Compound  Symmetry  System  Functional  Cell volume per atom [Å³/atom]  observed
Zn3CdSe4  Cm  -  PBEsol  24  -
rutile tin(IV) oxide  P42/mnm  relaxed from the rutile structure  BLYP  13  volume = 11.92 Å³/atom (diffraction)
Li3Zn2  R-3m  -  SevenNet-0 (machine-learned potential)  15  -
ZrGa2Al  Fm-3m  -  PBEsol  18  -
hexagonal niobium diboride  -  6 GPa  rev-vdW-DF2  9  -
wurtzite aluminium nitride  -  -1% biaxial strain parallel to (0001)  r2SCAN  10  unstrained AlN (P63mc): volume = 10.43 Å³/atom (diffraction)
Zr3MoAl2N2  P3m1  -  PBEsol  15  -
GaAl2N3  I4/mmm  -1.5% biaxial strain parallel to (100)  CHGNet 0.3.0 (machine-learned potential)  9  -
Cs2GeCl6 (caesium hexachlorogermanate)  Fm-3m  -  PBE  34  volume = 29.56 Å³/atom (diffraction)
loellingite iron diarsenide  -  +1.5% uniaxial strain parallel to [100]  PET-MAD-S 1.6 (machine-learned potential)  15  unstrained FeAs2 (Pnnm): volume = 15.23 Å³/atom (diffraction)
AlBN2  P3m1  -2.4% biaxial strain parallel to (10-10)  PBEsol  8  -
Cu2ScGaO4  R-3m  2/2 superlattice  MACE-MPA-0 (machine-learned potential)  12  -
HfNb3N4  P-6m2  -  LDA  11  -
RuO2  P42/mnm  -  r2SCAN  10  volume = 10.45 Å³/atom (diffraction)
CsCl-type ruthenium monoaluminide  -  -2% biaxial strain parallel to (001)  PBEsol  13  unstrained RuAl (Pm-3m): volume = 13.39 Å³/atom (diffraction)
NaInS2  R-3m  -  PET-OMAD-S (machine-learned potential)  21  volume = 20.76 Å³/atom (diffraction)